First-principles data

## TaV$_7$ (I4/mmm), +4.5% shear deformation between [001] and [100]
r²SCAN results
density of states within about 0.2 eV of the Fermi level: 1.669 states/eV per atom
shear stress: 0.606 GPa

## Ni$_3$Pt$_5$Si$_4$ (I$\bar{4}$2m), 42% unlike-species pairs, I$\bar{4}$2m ordering
HSE06 results
remark: doubtful: it includes the strain energy of another functional's geometry
energy relative to the I-42m order with 75% unlike pairs: 22.03 meV/atom

## NaScPb$_2$O$_6$ (R3)
HSE06 results
theoretical band gap: 2.1 eV

## AuAg2 (Immm)
PBEsol results
bulk modulus: 137 GPa

## 1T-NbSe2 (P-3m1), +2.4% uniaxial strain along [1-100]
GFN1-xTB (tight binding) results
volume: 17 Å³ per atom
measured: unstrained NbSe2 (P-6m2): volume = 22.24 Å³/atom (diffraction)

## AlSbSe (P2$_1$/m)
LDA results
hole mass (harmonic mean over directions): 0.574 m_e

## Ba$_2$SnTe$_3$ (C2/c)
r²SCAN results
remark: doubtful
hole mass (harmonic mean over directions): 1.306 m_e

## NbZrCoSi$_2$ (C2/m)
PET-OMat-S (machine-learned potential) results
bulk modulus: 173 GPa

## BaMgAg$_2$P$_2$O$_8$ (P$\bar{3}$)
SevenNet-0 (machine-learned potential) results
elastic constant C44: 31.82 GPa
Poisson's ratio (Hill average): 0.319
longitudinal speed of sound in a polycrystal: 4.989 km/s
transverse speed of sound in a polycrystal: 2.572 km/s
elastic Debye temperature: 363.4 K

## Ag$_3$P$_{11}$ (Cm), ε$_{biax}$ = -4.5% in the (001) plane, all other strains zero
r²SCAN results
mean distance to the nearest neighbour: 2.210 Å
shortest distance from Ag to its first shell of neighbours: 2.400 Å
longest distance from Ag to its first shell of neighbours: 2.516 Å

## CsHgZn$_3$As$_3$ (Pmm2)
PBEsol results
lowest optical phonon at the zone centre (negative if imaginary): -54.85 cm⁻¹
reflectance at 589 nm: 46.11 %
refractive index at 589 nm: 4.302
extinction coefficient at 589 nm: 1.954
refractive index at 193 nm: 0.908
extinction coefficient at 193 nm: 1.939

## RbPtO$_6$I (P$\bar{3}$1m)
LAK results
remark: doubtful: it includes the strain energy of another functional's geometry
energy relative to the P312 order: 311.4 meV/atom

## Cd$_2$ZnSe$_2$Te (P3m1)
r²SCAN results
energy of formation: -0.7 eV per atom

## C$_9$H$_4$ClN$_3$S$_2$ (P2$_1$/c)
LDA results
theoretical smallest direct gap: 1.779 eV

## CoRu$_2$Cu (P4/mmm)
r2SCAN-L results
remark: doubtful
net moment: 0.3 μB per atom

## beta-gallium(III) nitride
LDA results
mean electronic relative permittivity: 5.944
long-wavelength refractive index (mean over directions): 2.438
birefringence (extraordinary less ordinary index): 0.000
measured: electronic permittivity = 5.35 (zinc blende, single crystal, 300 K), refractive index = 2.3 (zincblende, at 1550 nm)